Simulation summary

## Hf2TiCrN4 (P2/m)
GGA-PBE results
volume: 10.5 Å³/atom

## CoAgAl (I4mm), -0.8% uniaxial strain along [001]
GGA-PBE results
computed band gap: 0.00 eV

## TaVO4 (Cmmm), lattice fixed to that of TaNbO4
GGA-PBE results
density of states within about 0.2 eV of the Fermi level: 0.404 states/eV per atom
spin polarisation near the Fermi level: 78.90 %
largest spin moment on one atom: 1.866 μB

## TiN, under biaxial strain of -1.5% in the (001) plane
GFN1-xTB (tight binding) results
remark: without LO-TO splitting
highest zone-center phonon: 326 cm-1

## Fe7CoNi6 (P4/mmm), +2.4% uniaxial strain along [001]
MACE-MPA-0 (machine-learned potential) results
energy relative to the unstrained cell: 3.853 meV/atom
uniaxial stress, positive in tension: 4.603 GPa

## Ge3Si3N8 (C2)
HSE06@PBE results
computed band gap: 4.22 eV

## VMoC2 (P4/mmm), on the lattice of VNbC2
GGA-PBEsol results
elastic constant C13: 125.8 GPa
elastic constant C33: 588.4 GPa
elastic constant C44: 152.3 GPa
Poisson's ratio (Hill average): 0.231
longitudinal speed of sound in a polycrystal: 8.547 km/s
transverse speed of sound in a polycrystal: 5.058 km/s

## ZrGeN2 (P4/mmm)
HSE06 hybrid DFT results
computed band gap: 0.00 eV

## NiGeAs (F-43m)
SevenNet-0 (machine-learned potential) results
volume: 16.4 Å³/atom

## Bi2O3 (Pn-3m)
DFT-LDA results
volume: 16.4 Å³/atom
experimental value: volume 16.19 Å³/atom (diffraction)

## Mn3Fe3Sn2N2 (P-4m2)
GGA-PBEsol results
magnetic moment: 1.12 μB/atom

## Hf3ZrO8 (P1), under biaxial strain of -0.75% in the (001) plane
r2SCAN meta-GGA results
longest distance from Hf to its first shell of neighbours: 2.232 Å
strain normal to the (001) plane: 0.504 %

## FeAl (Pm-3m)
GGA-PBE results
density of states within about 0.2 eV of the Fermi level: 1.117 states/eV per atom
spin polarisation near the Fermi level: -76.09 %
largest spin moment on one atom: 0.740 μB
experimental value: ordered moment 0 μB (for Fe)

## YSc4InN6 (Cm)
DFT-LDA results
computed smallest direct gap: 0.474 eV

## Zn3In2S6 (P3m1)
DFT-LDA results
volume: 20.5 Å³/atom
experimental value: volume 22.29 Å³/atom (diffraction)

## NbW2Mo2 (Fmm2), under biaxial strain of +0.75% in the (001) plane
MACE-MPA-0 (machine-learned potential) results
energy relative to the unstrained cell: 2.591 meV/atom
mean in-plane stress, positive in tension: 3.339 GPa